formula & space group & case & method & remark & result & expt. \\
\hline
Sn$_6$PbSi$_3$ & R3m & - & PBEsol & - & crystal density 5.453 g/cm³; mean nearest-neighbor separation 2.676 Å; unit-cell parameter a 4.395 Å; c-axis lattice parameter 54.81 Å; average of the 4 shortest interatomic distances from the Pb site 2.794 Å & - \\
LiLaTe$_2$ & R-3m & - & PBEsol & - & bulk modulus B 33 GPa & - \\
In$_4$AlP$_4$Sb & Imm2 & - & HSE06 & - & unit-cell parameter a 4.197 Å; b lattice parameter 4.198 Å; c-axis lattice parameter 29.70 Å; crystal density 4.645 g/cm³; mean nearest-neighbor separation 2.542 Å; d$_{min}$(P–first shell) 2.430 Å & - \\
Cs$_2$PtF$_2$Br$_2$ & Pmm2 & - & PBEsol & - & conduction-band effective mass 1.19 m_0 & - \\
Sc$_3$GaO$_6$ & P-3m1 & - & r2SCAN & - & computed energy band gap 3.03 eV & - \\
CdSiTeO$_6$ & P312 & - & PBEsol & - & formation enthalpy -1.68 eV atom⁻¹ & - \\
BaSrFe$_2$Rh$_2$P$_4$ & C222 & - & PBEsol & - & longitudinal wave speed c$_L$ in a polycrystal 5.297 km s⁻¹; polycrystalline transverse sound velocity 3.028 km s⁻¹; elastic Debye temperature θ$_D$ 384.4 K & - \\
α-MgCl2 & R-3m & - & r²SCAN+D3(BJ) & - & cell volume per atom 22.1 Å^3/atom & volume = 21.88 Å³/atom (diffraction) \\
TlCl2Br & Cm & - & PET-OMat-S+D3(BJ) (machine-learned potential) & - & G$_{VRH}$ 5.99 GPa; E$_{VRH}$ 15.49 GPa; Hill-averaged Poisson ratio 0.293 & - \\
Cs2LiIrCl6 & Fm-3m & - & HSE06 & - & computed direct band gap 2.991 eV; direction-averaged hole mass m$_h$ (harmonic mean) 2.611 m_0; G$_{VRH}$ 8.14 GPa; E$_{VRH}$ 21.73 GPa; Hill-averaged Poisson ratio 0.335; longitudinal wave speed c$_L$ in a polycrystal 2.773 km s⁻¹ & - \\
MgZn$_2$S$_3$ & I-4m2 & under 1 GPa pressure & vdW-DF3-opt1 & - & computed direct band gap 2.408 eV & - \\
ZrSc$_5$Ru$_2$Pt$_4$ & I4/mmm & - & PBEsol & - & computed energy band gap 0.00 eV & - \\
MgZn$_3$O$_4$ & I-42m & uniaxially strained by +0.5% along [100] & rigid-ion Morse (force field) & - & E$_{strained}$ − E$_{unstrained}$ 0.040 meV per atom; uniaxial stress (+ tensile, − compressive) 0.216 GPa & - \\
YNiAs & P6$_3$/mmc & - & r2SCAN & - & min. optical phonon freq. at Γ (imag. as negative) 79.76 cm^-1 & - \\
H$_4$PbNCl$_3$ & R3 & under 12 GPa pressure & PBEsol & - & computed direct band gap 3.624 eV & - \\
CsKAg$_2$Te$_2$ & P-3m1 & with the lattice vectors of CsKNa$_2$Te$_2$ & HSE06 & - & computed energy band gap 1.45 eV & - \\
Al$_5$P$_2$As$_2$Sb & I-4m2 & - & r2SCAN & - & formation enthalpy -0.57 eV atom⁻¹ & - \\
Hf$_4$C & Pm-3m & - & MS-PBEl & - & formation enthalpy -0.27 eV atom⁻¹ & - \\
TaOsRh$_2$ & P4/mmm & - & HSE06 & doubtful: differences from other cells or methods may come from unequal k-meshes, smearings or other settings; without LO-TO splitting & maximum zone-center phonon frequency (no LO-TO splitting) 234 cm^-1 & - \\
BaTi2P2 & I4/mmm & - & PET-OMat-S (machine-learned potential) & - & elastic stiffness coefficient c$_{44}$ 40.13 GPa; Hill-averaged Poisson ratio 0.243; longitudinal wave speed c$_L$ in a polycrystal 4.894 km s⁻¹; polycrystalline transverse sound velocity 2.850 km s⁻¹; elastic Debye temperature θ$_D$ 334.2 K & - \\
Y4NS3 & Cmmm & - & MACE-MPA-0 (machine-learned potential) & - & G$_{VRH}$ 62.23 GPa; E$_{VRH}$ 154.2 GPa; Hill-averaged Poisson ratio 0.239; longitudinal wave speed c$_L$ in a polycrystal 6.074 km s⁻¹; polycrystalline transverse sound velocity 3.557 km s⁻¹; elastic Debye temperature θ$_D$ 435.1 K & - \\
Mg$_5$Au$_3$ & Cmmm & - & PBEsol & - & elastic Debye temperature θ$_D$ 257.0 K & - \\
ZnHg$_3$TeSe$_3$ & Cm & - & r2SCAN & - & average of the 4 shortest interatomic distances from the Zn site 2.511 Å & - \\
HfNbWAl$_9$ & Fmm2 & - & HSEsol & - & computed energy band gap 0.00 eV & - \\
AgAl$_2$O$_3$Br & Cm & - & HSE06 & - & bulk modulus B 64 GPa & - \\
YGa$_3$N$_4$ & Pmm2 & - & PBEsol & - & min. optical phonon freq. at Γ (imag. as negative) 109.1 cm^-1 & - \\
Cs$_2$SrCdCl$_6$ & Fm-3m & (110) biaxial strain, ε = +0.8% & PBEsol & - & cell volume per atom 31.7 Å^3/atom & - \\
Li$_2$CdSnSeSTe$_2$ & Cm & - & HSE06 & doubtful: it includes the strain energy of another functional's geometry & formation enthalpy -0.78 eV atom⁻¹ & - \\
CsRbK$_2$ZnP$_2$ & R3m & - & PBEsol & without LO-TO splitting & maximum zone-center phonon frequency (no LO-TO splitting) 413 cm^-1 & - \\
SnSi$_9$ & R3m & - & PBEsol & doubtful & c-axis lattice thermal conductivity at 300 K 13.02 W/(m·K) & - \\
NiAlGe & F-43m & - & HSEsol & - & electronic DOS in a window of about ±0.2 eV centered on the Fermi energy 0.266 states/eV per atom; average Fermi velocity 11.33 10⁵ m/s & - \\
HfZr$_2$Ga$_3$Al$_6$ & Fmmm & - & HISS & - & cell volume per atom 17.2 Å^3/atom & - \\